{"compound": "MgTlAs", "space_group": "P4/nmm", "method": "DFT (PBEsol)", "formation energy per atom [eV atom⁻¹]": -0.31}
{"compound": "TiZr2SiO8", "space_group": "C222, #21", "method": "r2SCAN0", "calculated Eg^dir [eV]": 5.235}
{"compound": "B3N2As", "space_group": "P3m1, #156", "system": "at a pressure of 8 GPa", "method": "LAK", "D(E) averaged from about 0.2 eV below to about 0.2 eV above EF [states/eV per atom]": 0.064}
{"compound": "Al3Cd5", "space_group": "P4/mmm, #123", "system": "at the lattice parameters of Ag5Al3", "method": "DFT (r2SCAN)", "mean nearest-neighbour (NN) spacing [Å]": 2.767, "mean distance between the Cd site and its first-shell neighbors [Å]": 2.953}
{"compound": "BiNO2F6", "space_group": "Cmmm, #65", "method": "PBEsol+D3(BJ)", "remark": "doubtful: it relaxed to a cell whose proportions differ from the given one's by over 8%", "volume per atom [Å^3/atom]": 13.6}
{"compound": "TlBiSe3", "space_group": "R3m, #160", "method": "r2SCAN+rVV10", "volume per atom [Å^3/atom]": 27.8}
{"compound": "Cd2K2OSe2", "space_group": "C2/m, #12", "system": "ε_biax = -1.5% in the (010) plane", "method": "hybrid DFT (HSE06)", "calculated band-gap energy [eV]": 2.40}
{"compound": "ScCuSi", "space_group": "P63/mmc", "system": "+1.6% biaxial strain in the (0001) plane", "method": "hybrid DFT (HSE06)", "volume per atom [Å^3/atom]": 16.3}
{"compound": "Ag2BaSi2", "space_group": "I4/mmm, #139", "system": "ε_biax = +2% in the (110) plane", "method": "BEEF-vdW", "D(E) averaged from about 0.2 eV below to about 0.2 eV above EF [states/eV per atom]": 0.368, "total energy per atom referenced to zero strain [meV atom⁻¹]": 6.248, "average in-plane stress (σxx + σyy)/2 (tensile > 0) [GPa]": 2.183}
{"compound": "Sn3Si2Ge2C3", "space_group": "Cm, #8", "method": "MACE-MPA-0 (machine-learned potential)", "speed of sound (shear waves, polycrystal) [km/s]": 2.367, "θD from the mean sound velocity [K]": 304.5}
{"compound": "moganite (silicon dioxide)", "system": "ε_biax = +3% in the (100) plane", "method": "DFT (PBEsol)", "remark": "without LO-TO splitting", "highest phonon wavenumber at q = 0 (without LO–TO splitting) [cm⁻¹]": 1177, "measured": "unstrained SiO2 (P42/mnm): highest zone-centre phonon 966.2 cm⁻¹ (Raman)"}
{"compound": "AsTe2", "space_group": "C2/m, #12", "system": "shear strain of +1.5% between the [001] and [010] directions", "method": "DFT (PBEsol)", "frequency of the lowest Γ-point optical mode (negative values denote imaginary frequencies) [cm⁻¹]": 43.60}
{"compound": "NiCuNbTa", "space_group": "P4mm, #99", "method": "AM05", "formation energy per atom [eV atom⁻¹]": -0.04}
{"compound": "AgCs2I", "space_group": "P4/mmm, #123", "method": "DFT (PBEsol)", "C13 [GPa]": 6.32, "C33 [GPa]": 19.82, "C44 [GPa]": 7.47, "Poisson's ratio (Voigt–Reuss–Hill average)": 0.229, "polycrystalline longitudinal sound velocity [km/s]": 2.081, "speed of sound (shear waves, polycrystal) [km/s]": 1.234}
{"compound": "V4C2PS", "space_group": "P-6m2, #187", "method": "SOGGA11", "calculated band-gap energy [eV]": 0.00}
{"compound": "SnZnPb2S4", "space_group": "Pmm2, #25", "method": "PET-OMAD-S (machine-learned potential)", "frequency of the lowest Γ-point optical mode (negative values denote imaginary frequencies) [cm⁻¹]": -121.4}